{"compound": "ZnSe (zinc selenide)", "system": "-3% uniaxial strain along [111]", "method": "Stillinger-Weber (force field)", "volume [Å³/atom]": 22.5, "measured": "unstrained ZnSe (F-43m): volume = 22.55 Å³/atom (diffraction)"}
{"compound": "trigonal TlSiS3", "space_group": "P-31m", "system": "+1.5% biaxial strain in the (0001) plane", "method": "r2SCAN+D3(BJ)", "lowest optical phonon at the zone centre (negative if imaginary) [cm⁻¹]": 28.34}
{"compound": "hexagonal Ti2GeN", "space_group": "P63/mmc", "method": "SevenNet-l3i5 (machine-learned potential)", "bulk modulus [GPa]": 161}
{"compound": "tetragonal BaCaPF", "space_group": "P4/nmm", "method": "r2SCAN meta-GGA", "hole mass (harmonic mean over directions) [m_e]": 1.661}